Within PET-MAD-S 1.6 (machine-learned potential), ZrNbC₂ (P4/mmm) is found to have a lowest optical phonon at the zone centre (negative if imaginary) of 192.9 cm⁻¹. Within r2SCAN, ZnHgSe₂ (P6₃mc) (lattice parameters set to HgZnS₂ values) is found to have a computed band gap of 0.6 eV. cassiterite (SnO₂) (biaxially strained by +2.4% in the (110) plane) was studied in PBEsol, where its volume equals 13 Å³/atom. Experiment gives unstrained SnO2 (P42/mnm) a volume of 11.92 Å³/atom (diffraction). Within PBE, TaPt₂Si (Pmc2₁) is found to have a lattice constant a of 4.502 Å, a lattice constant b of 5.055 Å, a lattice constant c of 5.607 Å, a density of 15.60 g/cm³, a mean distance to the nearest neighbour of 2.531 Å and a shortest distance from Pt to its first shell of neighbours of 2.458 Å. A freestanding sheet of MnI₂ (uniaxial ε = +1% along the shortest lattice translation) was studied in SevenNet-l3i5 (machine-learned potential), where its energy relative to the unstrained cell equals 0.238 meV/atom and its uniaxial stress, positive in tension equals 0.155 N/m. A-type Lu2O3 (P-3m1) was studied in PBEsol (remark: doubtful), where its volume equals 12 Å³/atom. When Lu2O3 (I213) is measured, the volume is 14.02 Å³/atom (diffraction). Within PBEsol, K2TiMoO6 (Amm2) (remark: doubtful) is found to have a mean electron mass of 1.01 m_e. A sheet of ScGeBiS4 was studied in HSE06 (remark: doubtful), where its electron affinity equals 5.2 eV. NiRuGeSi (P2₁) (under uniaxial strain of -0.5% in the [010] direction) was studied in PET-OMat-S (machine-learned potential), where its energy relative to the unstrained cell equals 0.159 meV/atom and its uniaxial stress, positive in tension equals -0.808 GPa. Within PBE, ScTaPb2Ge2 (C2) (+1.5% biaxial strain in the (100) plane) is found to have a longest distance from Ge to its first shell of neighbours of 3.004 Å and a strain normal to the (100) plane of -0.960 %. Within MACE-MPA-0 (machine-learned potential), ZnPb₃S₄ (R3̄m) is found to have a lowest optical phonon at the zone centre (negative if imaginary) of -48.94 cm⁻¹. Within MACE-MPA-0+D3(BJ) (machine-learned potential), RbF (Fm3̄m) (lattice parameters set to CsF values) is found to have a shear modulus (Hill average) of 8.24 GPa, a Young's modulus (Hill average) of 19.07 GPa, an elastic constant C11 of 17.14 GPa, an elastic constant C12 of 5.31 GPa, an elastic constant C44 of 10.30 GPa and a Poisson's ratio (Hill average) of 0.157. When unstrained RbF (NaCl structure, Fm-3m) is measured, the Young's modulus is 33.35 GPa (polycrystal, 298 K, Voigt-Reuss-Hill average of single-crystal constants, from single-crystal elastic constants) and the Poisson's ratio is 0.299 (polycrystal, 298 K, Voigt-Reuss-Hill average of single-crystal constants, from single-crystal elastic constants). When unstrained RbF (rocksalt, Fm-3m) is measured, the shear modulus is 13 GPa.